First-principles data

Compound & Space group & Case & Method & Volume [Å³ per atom] & measured \\
\hline
orthorhombic Al$_4$PAs$_2$Sb & #25 & - & PET-MAD-S 1.6+D3(BJ) (machine-learned potential) & 23.4 & - \\
Ti2CN & Pmm2 & -0.8% uniaxial strain along [010] & GGA-PBE & 10.3 & - \\
WMo2VTe8 & Pm & - & PBE+D3(BJ) & 23.9 & - \\
hexagonal NbSiC$_2$ & #186 & - & PET-OMAD-S (machine-learned potential) & 12.2 & - \\
tetragonal MnNi$_2$ & #139 & - & GGA-PBE & 11.8 & - \\
Ti4AgCu3 & Amm2 & -1% biaxial strain in the (001) plane & GGA-PBE & 15.0 & - \\
cubic rubidium hexafluoromanganate(IV) & #225 & - & PET-OMat-S (machine-learned potential) & 18.4 & volume 16.64 Å³/atom (diffraction) \\
orthorhombic Mo$_3$O$_5$Se$_4$ & #38 & - & rev-vdW-DF2 & 21.1 & - \\